Simulation summary

Formula; Symmetry; System; lab value; Functional; Remark; Result
BiSeBr; Pnma; -; band gap 1.5 eV (experimental value quoted from Springer Materials); PBE+D3(BJ); -; "calculated largest energy gap near the Fermi level 1.495 eV; calculated gap between the highest occupied and lowest unoccupied levels 1.495 eV"
tungsten diselenide; -; neutral W monovacancy (VW) in a sheet, supercell of 36 atoms, under tungsten-rich conditions; -; DFT-LDA; doubtful: it includes the strain energy of another functional's geometry; defect formation energy 5.81 eV
Lu2SO2; Ima2, #46; -; -; DFT (r2SCAN); -; electron effective mass 0.51 m_e
delafossite PdCoO2; -; (11-20)-oriented surface, 5.6 Å slab; -; DFT (PBEsol); -; density of states within about 0.2 eV of the Fermi energy 0.724 states/eV per atom
LiIn2Ag; P4/mmm, #123; -; -; DFT (r2SCAN); -; average volume per atom 20.0 Å³ per atom
PbSnO2; Imma, #74; (110)-oriented surface, 3.9 Å slab; -; HSE06@PBE; -; calculated E_gap 2.22 eV
tungsten disulphide; -; neutral antisite S on the W sublattice (SW) in a sheet, 36-atom host supercell; -; DFT (PBE); -; valence band maximum below the vacuum level 5.26 eV
TaNi2; I4/mmm; (110) surface, 4.5 Å film; -; DFT (PBE); -; "avg. NN distance rNN 2.448 angstrom; film thickness (nucleus to nucleus) 2.178 angstrom; shortest interatomic contact 2.448 angstrom"